DFT results

r²SCAN gives WRuCu2Al6 (space group Amm2) a lattice parameter a of 4.313 angstrom, a b lattice parameter of 4.274 angstrom and a lattice constant c of 15.18 angstrom. r²SCAN predicts that Ag3 Ca1 Sr1 (space group Cmcm) has a lattice parameter a of 4.075 angstrom, a b lattice parameter of 28.18 angstrom, a lattice constant c of 4.660 angstrom, a density ρ of 5.603 g/cm³, a mean nearest-neighbor separation of 2.958 angstrom and a shortest interatomic contact of 2.733 angstrom. r2SCAN+D3(BJ) gives the point defect Cl_S (site 3 of 3) in S3 Se1 W2 (space group Imm2) (on 1 of 12 sublattice sites) a lattice parameter a of 3.189 angstrom, a b lattice parameter of 25.36 angstrom, a lattice constant c of 5.527 angstrom, a ⟨d⟩ from the doped site to its 3 NNs of 2.511 angstrom and a change in average atomic volume of 0.016 %. PBEsol gives Zr2Ir2FeNiAl2 (space group P-4m2) a lattice parameter a of 4.365 angstrom, a lattice constant c of 6.185 angstrom, a density ρ of 10.36 g/cm³, a mean nearest-neighbor separation of 2.673 angstrom and a mean separation ⟨d⟩ between iron and its 8 closest neighbors of 2.672 angstrom. r²SCAN predicts that Se substituting for P (site 3 of 10) in SrSi7P10 (space group P1) (1 in 20) has a lattice parameter a of 6.178 angstrom, a b lattice parameter of 8.093 angstrom, a lattice constant c of 8.214 angstrom, a ⟨d⟩ from the doped site to its 3 NNs of 2.422 angstrom and a change in average atomic volume of 0.279 %. r²SCAN predicts that In1 P1 Sr1 (space group Pnma) has a lattice parameter a of 7.487 angstrom, a b lattice parameter of 4.800 angstrom, a lattice constant c of 9.271 angstrom, a density ρ of 4.653 g/cm³, a mean nearest-neighbor separation of 2.757 angstrom and a shortest interatomic contact of 2.585 angstrom. r²SCAN gives Hg1 Pb2 Sn1 Te4 (space group P2/m) a lattice parameter a of 7.810 angstrom, a b lattice parameter of 4.506 angstrom, a lattice constant c of 7.866 angstrom, a density ρ of 7.941 g/cm³, a mean nearest-neighbor separation of 3.154 angstrom and an angle between the a and c axes of the conventional cell of 110.0 °. r²SCAN gives the point defect Ru_Si in fluorite-type NiSi2 (on 1 of 16 sublattice sites) a lattice parameter a of 5.387 angstrom, a ⟨d⟩ from the doped site to its 4 NNs of 2.457 angstrom and a change in average atomic volume of -0.113 %. r²SCAN predicts that Ge1 Mg1 Pd1 Pt1 (space group F-43m) has a lattice parameter a of 6.249 angstrom, a density ρ of 10.85 g/cm³, a mean nearest-neighbor separation of 2.706 angstrom and a shortest interatomic contact of 2.706 angstrom. r²SCAN predicts that K1 S5 Ta1 (space group P21/c) has a lattice parameter a of 15.39 angstrom, a b lattice parameter of 6.466 angstrom and a lattice constant c of 15.61 angstrom. r²SCAN gives the point defect I_Te (next to 2 Cd and 2 Zn) in Cd3 S2 Te2 Zn1 (space group Pmm2) (on 1 of 8 sublattice sites) a lattice parameter a of 4.284 angstrom, a b lattice parameter of 4.377 angstrom, a lattice constant c of 12.31 angstrom, a ⟨d⟩ from the doped site to its 4 NNs of 2.962 angstrom and a change in average atomic volume of 1.732 %. r²SCAN predicts that Cu3 Ga1 In2 Se6 (space group C2) has a lattice parameter a of 8.110 angstrom, a b lattice parameter of 11.49 angstrom, a lattice constant c of 12.83 angstrom and an angle between the a and c axes of the conventional cell of 108.4 °. PBEsol predicts that the point defect Cr_Mn (14-fold site) in Fe4 Mn8 Y1 (space group Immm) (on 1 of 16 sublattice sites) (remark: doubtful) has a lattice parameter a of 4.609 angstrom, a b lattice parameter of 8.119 angstrom, a lattice constant c of 8.109 angstrom, an average nearest-neighbor distance at the doped site of 2.176 angstrom and a change in average atomic volume of -0.230 %. r²SCAN predicts that the point defect Hf_Sc (12-fold site) in Sc6 Te2 Zn1 (space group P-62m) (on 1 of 18 sublattice sites) has a lattice parameter a of 7.745 angstrom, a lattice constant c of 3.848 angstrom, a ⟨d⟩ from the doped site to its 12 NNs of 3.138 angstrom and a change in average atomic volume of -0.278 %. r²SCAN gives Li1 Na1 O2 Zn1 (space group C2/m) a lattice parameter a of 10.74 angstrom, a b lattice parameter of 3.246 angstrom and a lattice constant c of 6.705 angstrom. r²SCAN predicts that Pb2CGe (space group R3m) has a lattice parameter a of 4.091 angstrom, a lattice constant c of 20.87 angstrom, a density ρ of 8.219 g/cm³, a mean nearest-neighbor separation of 2.426 angstrom and a shortest interatomic contact of 2.295 angstrom. r²SCAN predicts that the point defect Ti_Y (site 1 of 2) in N7 Sc4 Y3 (space group R-3m) (on 1 of 9 sublattice sites) has a lattice parameter a of 3.282 angstrom, a lattice constant c of 56.21 angstrom, a ⟨d⟩ from the doped site to its 6 NNs of 2.202 angstrom and a change in average atomic volume of -2.201 %. PBEsol gives Mn3 N2 (space group I4/mmm) a lattice parameter a of 2.813 angstrom and a lattice constant c of 11.57 angstrom. Experiment gives it a = 2.974, c = 12.126 Å (tetragonal). r²SCAN gives wurtzite GaAs (space group P63mc) a lattice parameter a of 3.994 angstrom and a lattice constant c of 6.586 angstrom. When GaAs (P63mc) is measured, a = 3.989, c = 6.564 Å (powder). r²SCAN gives the point defect Ca_Zr in monoclinic ZrO2 (on 1 of 8 sublattice sites) a lattice parameter a of 5.288 angstrom, a b lattice parameter of 5.236 angstrom, a lattice constant c of 5.298 angstrom, a ⟨d⟩ from the doped site to its 7 NNs of 2.339 angstrom and a change in average atomic volume of 2.175 %. r²SCAN gives the point defect Bi_Pb (site 1 of 3) in Pb3 Se2 Sn3 Te4 (space group Cm) (on 1 of 9 sublattice sites) a lattice parameter a of 15.32 angstrom, a b lattice parameter of 4.481 angstrom, a lattice constant c of 12.84 angstrom, a ⟨d⟩ from the doped site to its 6 NNs of 3.182 angstrom and a change in average atomic volume of -0.137 %. HSE06 gives Cd substituting for Cr in Rb2CrH5 (space group P4/mmm) (1 in 4) (remark: not the ground state) a lattice parameter a of 6.237 angstrom, a lattice constant c of 3.858 angstrom, a ⟨d⟩ from the doped site to its 6 NNs of 1.967 angstrom and a change in average atomic volume of 3.157 %. r²SCAN gives the point defect W_Al (6-fold site) in δ-Pd2Al3 (on 1 of 18 sublattice sites) a lattice parameter a of 4.246 angstrom, a lattice constant c of 5.140 angstrom, a ⟨d⟩ from the doped site to its 6 NNs of 2.614 angstrom and a change in average atomic volume of 1.036 %. r²SCAN predicts that Pb substituting for In (site 3 of 3) in In3As2Sb (space group Cmc21) (8.33% Pb) has a lattice parameter a of 4.462 angstrom, a b lattice parameter of 23.02 angstrom, a lattice constant c of 7.284 angstrom, a ⟨d⟩ from the doped site to its 4 NNs of 2.851 angstrom and a change in average atomic volume of 1.739 %. PBEsol gives the point defect Zn_Ir in Al2 Co2 Ir1 Mn2 Pt1 (space group P-4m2) (on 1 of 4 sublattice sites) a lattice parameter a of 4.148 angstrom, a lattice constant c of 5.864 angstrom, a ⟨d⟩ from the doped site to its 8 NNs of 2.508 angstrom and a change in average atomic volume of -0.312 %. r²SCAN gives Ru3 Si2 W1 (space group P4/mmm) a lattice parameter a of 2.864 angstrom and a lattice constant c of 9.571 angstrom. HSE06 predicts that the point defect P_N in Ag1 C1 N1 O1 (space group R-3) (on 1 of 6 sublattice sites) has a lattice parameter a of 16.36 angstrom, a lattice constant c of 5.825 angstrom, a ⟨d⟩ from the doped site to its 2 NNs of 1.545 angstrom and a change in average atomic volume of 4.868 %. r²SCAN predicts that Pt substituting for V in B-V2O5 (space group C2/c) (25% Pt) has a lattice parameter a of 12.22 angstrom, a b lattice parameter of 4.651 angstrom, a lattice constant c of 5.255 angstrom, a ⟨d⟩ from the doped site to its 3 NNs of 1.944 angstrom and a change in average atomic volume of 2.446 %. PBEsol gives Ruddlesden–Popper NaPrTiO4 a lattice parameter a of 3.711 angstrom and a lattice constant c of 12.90 angstrom. When NaPrTiO4 (P4/nmm) is measured, a = 3.769, c = 12.94 Å. r²SCAN predicts that K substituting for Ba in BaPtBi3 (space group P1) (1 in 6) has a lattice parameter a of 6.614 angstrom, a b lattice parameter of 6.610 angstrom, a lattice constant c of 7.135 angstrom, a ⟨d⟩ from the doped site to its 16 NNs of 3.829 angstrom and a change in average atomic volume of -0.684 %. r²SCAN gives Mo1 Sb4 V1 (space group Cm) a lattice parameter a of 10.06 angstrom, a b lattice parameter of 3.624 angstrom and a lattice constant c of 8.108 angstrom. r²SCAN gives C3 Hf2 W2 (space group P-1) a lattice parameter a of 3.168 angstrom, a b lattice parameter of 5.416 angstrom, a lattice constant c of 5.581 angstrom, a density ρ of 14.28 g/cm³, a mean nearest-neighbor separation of 2.141 angstrom and a mean separation ⟨d⟩ between tungsten and its 4 closest neighbors of 2.129 angstrom.